First-principles data

r²SCAN, of the electrons alone, at long wavelengths run on tetragonal KBC₄N₄ (#88) finished: birefringence = 0.000, refractive index = 1.509
hybrid DFT (HSE06) run on rutile (TiO₂) finished: theoretical band gap = 3.39 eV [measured: band gap 3.05 eV (rutile, approximate)]
r²SCAN+D4 run on ZrNCl (R-3m) finished: theoretical least direct gap = 2.44 eV [measured: smallest direct gap 3.4 eV (at an unstated temperature, by optical absorption)]
DFT (r2SCAN) run on V2H (C222) finished: theoretical band gap = 0.00 eV [measured: VH0.5 (alloy): band gap 0 eV (a metal, no gap)]
a calculation of effective masses (r²SCAN on HSE06+D3's structure, without spin-orbit coupling) run on orthorhombic GaSeBr (#31) finished: mean hole mass = 1.17 mₑ, density-of-states mass of the electrons = 0.31 mₑ, electron mass in the lightest direction = 0.21 mₑ, electron mass in the heaviest direction = 0.44 mₑ, electrons' distance to the next band at their edge = 0.63 eV, density-of-states mass of the holes = 2.44 mₑ
DFT-PBEsol run on hexagonal Tc₆RuRh (#187) finished: resistivity at 300 K of a square wire 8 nm wide = 17.2 μΩ cm
DFT (r2SCAN) run on ThRuC2 (Amm2) finished: density = 10.25 g/cm³, energy above competing phases = 59 meV/atom, cohesive energy = 7.16 eV/atom, states at Fermi level = 0.20 per eV per atom
r²SCAN+rVV10 run on rhombohedral K₃Au₄Zn₅ (#160) finished: density = 8.18 g/cm³, cohesive energy = 2.34 eV/atom, states at Fermi level = 0.29 per eV per atom
DFT-PBEsol run on tetragonal ScRhH₂ (#123) finished: coherence length without defects = 283 nm, product of λ and the phonons' mean square energy = 1467 meV², spread of the superconducting gap over the Fermi surface = 64 %, London penetration depth without defects = 44 nm, logarithmic mean energy of the phonons that couple = 25.3 meV
DFT (r2SCAN) run on rhombohedral BaCuZn₂ (#166) finished: energy of formation = -0.18 eV per atom
DFT (r2SCAN) run on hexagonal Nb₂BAs (#194) finished: density = 7.57 g/cm³, cohesive energy = 6.28 eV/atom, states at Fermi level = 0.293 per eV per atom
hybrid DFT (HSE06) run on tetragonal NaPb₂LaSe₄ (#139) finished: theoretical least direct gap = 1.36 eV, theoretical band gap with spin-orbit coupling = 0.59 eV, density = 6.43 g/cm³, energy above competing phases = 0 meV/atom